Simulation summary

Compound & Space group & Case & Theory & Remark & Result & lab value \\
\hline
SnSTe & Cm & - & DFT (LDA) & - & density of states within about 0.4 eV of the Fermi energy 0.287 states/eV per atom & - \\
Ni$_{4}$Pt & Immm & - & MACE-MPA-0 (machine-learned potential) & - & lowest optical-branch frequency at the BZ center (negative for an imaginary mode) 97.25 cm⁻¹ & - \\
GaBaBO$_{4}$ & Pnma & - & TASK & doubtful & hole effective mass m$_{h}$* harmonically averaged over directions 2.481 m₀ & - \\
BaTiSe3 & P63/mmc & - & DFT (LDA) & - & calculated band-gap energy 0.00 eV & band gap = 0.2 eV (polarised FTIR transmission) \\
MnNi7 & Fm-3m & at 4 GPa & DFT-PBEsol & - & V/N 10.4 A^3/atom & - \\
V$_{2}$AuScO$_{7}$ & C2 & - & PET-OMat-S+D3(BJ) (machine-learned potential) & - & lowest optical-branch frequency at the BZ center (negative for an imaginary mode) 80.24 cm⁻¹ & - \\
Ga$_{2}$S$_{2}$Te & R$\bar{3}$m & under biaxial strain of -3% in the (0001) plane & DFT (LDA) & - & V/N 19.9 A^3/atom & - \\
SnU & I4$_{1}$/amd & - & PBEsol+SOC & - & density of states within about 0.2 eV of the Fermi energy 2.073 states/eV per atom; largest single-site spin moment (m$_{max}$) 2.011 μB; largest single-atom μ$_{orb}$ (magnitude) 1.975 μB; E − E(P4/mmm) -30.38 meV atom⁻¹ & - \\
Ge$_{4}$SiC & P3m1 & under 15 GPa & GFN1-xTB (tight binding) & - & density of states within about 0.2 eV of the Fermi energy 0.163 states/eV per atom & - \\
PbFeBa$_{2}$O$_{6}$ & P4/mmm & - & DFT-PBEsol & - & V/N 13.9 A^3/atom & - \\
Ni$_{4}$Ti & R$\bar{3}$m & - & DFT (LDA) & doubtful: it includes the strain energy of another functional's geometry & heat of formation -0.01 eV per atom & - \\
Rh$_{4}$HfLa$_{2}$Ge$_{3}$ & P$\bar{4}$m2 & - & DFT-r2SCAN & - & heat of formation -0.98 eV per atom & - \\